Calculated properties

In the lab, BaCuSeF (P4/nmm) shows a band gap of 3.0 eV (optical measurement).
Q: What does TASK give for BaCuSeF (P4/nmm, #129) (geometry optimized with r2SCAN)?
A: The calculated smallest valence-to-conduction band separation at the same k-point is 2.31 eV.

Q: What does HSE06, corrected for spin-orbit coupling give for iridium diselenide (Pnma, #62)?
A: The calculated smallest valence-to-conduction band separation at the same k-point is 1.12 eV.

Q: What does rVV10 give for alamosite (lead metasilicate)?
A: The calculated smallest valence-to-conduction band separation at the same k-point is 2.89 eV.

Task: estimate the rev-vdW-DF2 result for alpha-MgH2 (P42/mnm).
Answer: calculated smallest valence-to-conduction band separation at the same k-point 4.65 eV

Experimentally, HgIn2Te4 (I-4) has a band gap of 0.86 eV (defect chalcopyrite, 298 K, structure assignment uncertain).
Q: What does QSGW give for defect chalcopyrite HgIn2Te4 (geometry: r2SCAN-rVV10)?
A: The calculated smallest valence-to-conduction band separation at the same k-point is 1.64 eV.

In experiments on NaCl (Fm-3m), the band gap is 8.5 eV (NaCl structure, approximate value).
Q: What does TASK give for sodium chloride (geometry optimized with r2SCAN)?
A: The calculated smallest valence-to-conduction band separation at the same k-point is 8.76 eV.

Task: estimate the HSE06 result for macedonite (lead titanate).
Answer: calculated smallest valence-to-conduction band separation at the same k-point 3.98 eV

Q: What does HSE06+D3 give for cubic lithium sulfide?
A: The calculated smallest valence-to-conduction band separation at the same k-point is 5.84 eV.

Q: What does r2SCAN give for wolframite InTaO4 (P2/c)?
A: The calculated smallest valence-to-conduction band separation at the same k-point is 4.42 eV.

Experimentally, HfO2 (P21/c) has a smallest direct gap of 5.61 eV (monoclinic, powder, 300 K, diffuse reflectance).
Q: What does r²SCAN+D4 give for m-hafnium oxide?
A: The calculated smallest valence-to-conduction band separation at the same k-point is 4.67 eV.

Measurements on WSe2 (P63/mmc) find a smallest direct gap of 1.69 eV (0 K, reflectance of the A exciton).
Q: What does TASK give for 2H-WSe2 (P63/mmc) (on the r2SCAN+rVV10 structure)?
A: The calculated smallest valence-to-conduction band separation at the same k-point is 1.69 eV.

In the lab, Bi2MnTe4 (R-3m) shows a band gap of 0.17 eV (single crystal, 30 K, infrared interband onset).
Task: estimate the BLYP result for manganese bismuth telluride (R-3m, #166) (remark: it relaxed far from the starting structure).
Answer: calculated smallest valence-to-conduction band separation at the same k-point 0.77 eV

Q: What does G0W0 from r²SCAN, plus r²SCAN's shift by spin-orbit coupling give for Ba5Ta4O15 (P-3m1, #164) (geometry optimized with r2SCAN)?
A: The calculated smallest valence-to-conduction band separation at the same k-point is 5.00 eV.

Q: What does HSE06 with spin-orbit coupling give for BaSn2S5 (Pccn, #56) (geometry: r2SCAN-rVV10)?
A: The calculated smallest valence-to-conduction band separation at the same k-point is 2.56 eV.

Task: estimate the revTPSS result for post-perovskite CaPtO3.
Answer: calculated smallest valence-to-conduction band separation at the same k-point 1.52 eV

As measured, RbF (Fm-3m) has a band gap of 10.3 eV.
Task: estimate the LC-ωPBE result for rock-salt RbF (Fm-3m) (on the r2SCAN structure).
Answer: calculated smallest valence-to-conduction band separation at the same k-point 13.42 eV

In the lab, CuBr (F-43m) shows a band gap of 3.0 eV (approximate).
Q: What does r²SCAN0 give for zinc-blende copper(I) bromide (geometry optimized with r2SCAN)?
A: The calculated smallest valence-to-conduction band separation at the same k-point is 3.17 eV.

Q: What does evGW0 give for niobium pentabromide (P-1, #2) (geometry: r2SCAN-rVV10)?
A: The calculated smallest valence-to-conduction band separation at the same k-point is 3.37 eV.

Task: estimate the HSE06 result for gadolinium manganite (Pnma, #62).
Answer: calculated smallest valence-to-conduction band separation at the same k-point 2.17 eV

Q: What does HSE06+D3 give for lithium aluminate (P41212, #92)?
A: The calculated smallest valence-to-conduction band separation at the same k-point is 6.74 eV.

Task: estimate the revPBE result for Cs2W3O9(TeO3) (P63, #173).
Answer: calculated smallest valence-to-conduction band separation at the same k-point 2.96 eV

Task: estimate the r2SCAN result for Ba2GdInTe5 (Cmc21).
Answer: calculated smallest valence-to-conduction band separation at the same k-point 1.07 eV

Q: What does vdW-DF2 give for bismuth oxyselenide (I4/mmm, #139)?
A: The calculated smallest valence-to-conduction band separation at the same k-point is 1.01 eV.

Task: estimate the G0W0 from HSE06 result for vacancy-ordered double perovskite rubidium hexabromotellurate (Fm-3m, #225) (geometry: r2SCAN-rVV10).
Answer: calculated smallest valence-to-conduction band separation at the same k-point 3.80 eV

Task: estimate the r²SCAN-L result for β-selenium tetrachloride.
Answer: calculated smallest valence-to-conduction band separation at the same k-point 3.01 eV

In experiments on V5O9 (P-1), the band gap is 0.2 eV.
Task: estimate the HSE06 result for Magnéli phase V5O9.
Answer: calculated smallest valence-to-conduction band separation at the same k-point 1.58 eV

Measurements on BaO (Fm-3m) find a smallest direct gap of 3.98 eV (NaCl type, single crystal, 2 K, direct gap at X point).
Q: What does HSE06 give for rock-salt barium oxide (Fm-3m, #225)?
A: The calculated smallest valence-to-conduction band separation at the same k-point is 3.30 eV.

Task: estimate the B3LYP result for Sr2Co2O5 (Ima2, #46).
Answer: calculated smallest valence-to-conduction band separation at the same k-point 2.78 eV

Task: estimate the B3LYP result for CeMoO4Cl (Pc, #7).
Answer: calculated smallest valence-to-conduction band separation at the same k-point 3.29 eV

As measured, Cu3N (Pm-3m) has a smallest direct gap of 1.79 eV (direct Tauc gap, N-rich film sputtered in pure N2 at 3.5 Pa, surface oxidised, transmission).
Q: What does HSE06 with spin-orbit coupling give for anti-ReO3 copper nitride (geometry optimized with r2SCAN)?
A: The calculated smallest valence-to-conduction band separation at the same k-point is 1.60 eV.

Q: What does r²SCANh give for Na2CdGe2Se6 (Cc, #9) (geometry: r2SCAN-rVV10)?
A: The calculated smallest valence-to-conduction band separation at the same k-point is 2.50 eV.

Task: estimate the B3LYP result for KBOC (R3m, #160).
Answer: calculated smallest valence-to-conduction band separation at the same k-point 7.11 eV